A (0001) slab of Au₃CuY₂Ca₂Si₄ (P-3m1) was studied in DFT-r2SCAN, where its surface formation energy equals 1.13 J m-2.
As measured, GeAs (monoclinic layered, C2/m) has a band gap of 0.8 eV (single crystal, 77 K, scanning tunnelling spectroscopy). germanium arsenide (GeAs) (C2/m) was studied in DFT-r2SCAN, where its computed E_g (direct) equals 1.50 eV.
A (111) slab of Ta₃ScN₆ (Ia-3) was studied in DFT-r2SCAN, where its IP equals 5.86 eV.
SnZnHgCuLi₃SiS₈ (P1) was studied in DFT-r2SCAN, where its elastic shear modulus equals 22 GPa and its Young's modulus of elasticity equals 58 GPa.
Within r²SCAN+rVV10, Ba₂PO₄Br (Pbcm) is found to have a volume per atom of 18.9 Å^3/atom.
Within r²SCAN+rVV10, MnBi₂O₄ (P4₂/mbc) is found to have a net spin moment of 0.00 Bohr magnetons per atom.
Within DFT-HSE06, HgMg₂F₆ (P4₂/mnm) is found to have a computed energy band gap of 4.80 eV.
Rb2Sc2HfO6 (P63/mcm) was studied in DFT-r2SCAN, where its volume per atom equals 15.9 Å^3/atom.
Within r²SCAN+rVV10, AlAgI₃Br (Pnma) is found to have an elastic shear modulus of 4 GPa and a Young's modulus of elasticity of 11 GPa.
In the lab, Mn3Zn2O8 (ordered spinel) shows a density of 5.06 g/cm³ (X-ray density). Mn₃Zn₂O₈ (R-3m) was studied in r²SCAN+U, where its theoretical density equals 5.20 g/cc and its E_compound − E_competing phases equals 85 meV atom⁻¹.
Within DFT-r2SCAN, Ta₄Ti₄Sc₁₇C₂₁ (P-1) (remark: the magnetic order is undecided) is found to have a maximum atomic magnetic moment μ_max of 0.07 μB and a spin polarization ratio at the Fermi energy (absolute value) of 93 %.
Within DFT-r2SCAN, Nb₈SrO₁₄ (Pbam) is found to have a theoretical density of 6.19 g/cc, an E_compound − E_competing phases of -29 meV atom⁻¹ and a cohesive energy E_c of 6.81 eV atom⁻¹.
Measurements on ZnMoO4 (P2/c) find a band gap of 3.22 eV (wolframite). β-zinc molybdate was studied in DFT-HSE06, where its computed energy band gap equals 3.54 eV.
Within DFT-r2SCAN, Al₇GdAg₂₃KF₄₈ (P1) is found to have a volume per atom of 13.3 Å^3/atom.
Within DFT-r2SCAN, GaBiO₃ (Ia-3) is found to have an E_form of -1.63 eV atom⁻¹.
Within r²SCAN+rVV10, Ru₈Bi₂BaO₂₄ (Cm) is found to have an interlayer sliding barrier of 1.53 meV Å⁻².
SnCuCsO₃ (C2/c) was studied in r²SCAN+rVV10, where its volume per atom equals 19.9 Å^3/atom.
Zn₂Li₅N₃ (R-3m) (gap: HSE06, wavelength: 589, thickness: 500) was studied in DFT-r2SCAN, where its computed Kane energy at the minimum direct band gap equals 0.00 eV.
A (101) slab of PtK₃O₄ (P4/mmm) was studied in DFT-r2SCAN, where its IP equals 3.21 eV.
Li₃(CO₃)(OH) (P2₁/c) was studied in HSE06+D3, where its net spin moment equals 0.00 Bohr magnetons per atom.
Within r²SCAN+rVV10, AsTeSe2 (P1) is found to have a volume per atom of 32.7 Å^3/atom.
V₂TmK₂RbO₈ (P-3m1) was studied in the Hubbard-I limit (on PBEsol, with multiplets scaled to measurement), where its f-ion valence in the Hubbard-I approximation equals 3 and its energy to transfer an electron from the valence band to the f shell (Hubbard-I) equals 5.5 eV.
Ir₂Ru₃V (P1) was studied in DFT-r2SCAN, where its RMS Fermi velocity v_F,rms equals 3.86 10⁵ m/s, its a-axis plasma frequency equals 4.49 eV, its plasma frequency for light polarized along b equals 4.51 eV and its Drude plasma frequency for E ∥ c equals 3.30 eV.
Within r²SCAN+U, at the ground state's structure, C2AS (Ca₂Al₂SiO₇) (P2₁) is found to have a Ce(III) 5d level depth below E_C (est.) of 0.82 eV.
Ta₂HfO₇ (Ima2) was studied in DFT-r2SCAN, where its K_0 equals 165 GPa.
Experimentally, MgTa2O6 (P42/mnm) has a volume of 11.38 Å³/atom (diffraction). Within DFT-HSE06, magnesium tantalate (MgTa₂O₆) (P-31m) is found to have a volume per atom of 11.7 Å^3/atom.
Within DFT-r2SCAN, NbSc₄Sr₂Ba₃O₁₃ (P-1) is found to have a K_0 of 117 GPa.
Within DFT-r2SCAN, TlSc₃Sb₂Te₂ (R-3m) is found to have an E_form of -1.10 eV atom⁻¹.
TiAg₂BaTe₄ (I-42m) was studied in DFT-HSE06, where its computed energy band gap equals 0.46 eV.
A (113) slab of InLa₄RbTe₄ (P2/m) was studied in DFT-PBEsol, where its work function φ equals 3.28 eV.
A (110) slab of AlFeK₂O₄ (C222₁) was studied in r²SCAN+U, where its IP equals 4.13 eV.
Y₄O₄TeF₂ (I4/mmm) was studied in G0W0 with spin-orbit coupling, where its computed energy band gap equals 2.46 eV.